Lattice constant a: theory against experiment

filled skutterudite EuFe4P12: calculated: DFT (PBEsol) 7.717 Å | measured: 7.806 Å (X-ray diffraction)
NpMn2Si2 (I4/mmm): calculated: DFT (PBEsol) 3.794 Å | measured: 3.895 Å (ThCr2Si2 type)
C2HgN2 (I-42d): calculated: r²SCAN+D3(BJ) 9.588 Å; HSE06+D3 9.638 Å | measured: 9.692 Å (diffraction); 9.643 Å (diffraction)
Heusler VCo2Si: calculated: DFT-LDA 5.551 Å; DFT (PBE) 5.671 Å; DFT (PBEsol) 5.603 Å | measured: 5.65 Å (polycrystal, 295 K, X-ray diffraction); 5.657 Å (Heusler)
Cs3FeBr5 (I4/mcm): calculated: DFT (r2SCAN) 9.711 Å; hybrid DFT (HSE06) 9.844 Å | measured: 9.6 Å (Cs3CoCl5 type, powder, X-ray diffraction)
Ba3Si4 (P42/mnm): calculated: DFT (r2SCAN) 8.58 Å; DFT (PBEsol) 8.388 Å | measured: 8.523 Å
MnPd2Ga (Fm-3m): calculated: DFT (PBEsol) 6.104 Å; DFT (r2SCAN) 6.16 Å | measured: 6.164 Å (130 K, powder X-ray diffraction)
Gd2Ti2O7 pyrochlore: calculated: PBE+U 10.27 Å; DFT (PBEsol) 10.12 Å | measured: 10.185 Å (pyrochlore); 10.17 Å (pyrochlore, powder, quoted from literature); 10.182 Å (pyrochlore); 10.184 Å (cubic pyrochlore, powder X-ray diffraction)
antifluorite K2OsBr6: calculated: DFT (r2SCAN) 10.35 Å; DFT (PBEsol) 10.21 Å | measured: 10.32 Å (K2PtCl6 type (J1_1)); 10.37 Å (I1_1 type, cubic); 10.3 Å (K2PtCl6 type)
AuCu3-type PuAl3: calculated: DFT (PBEsol) 4.207 Å | measured: 4.262 Å (Cu3Au type)
Lu4Ru7Ge6 (Im-3m): calculated: DFT (r2SCAN) 8.239 Å | measured: 8.256 Å (U4Re7Si6 type)
RbSmSe2 (R-3m): calculated: DFT (PBEsol) 4.3 Å | measured: 4.28 Å (153 K, diffraction)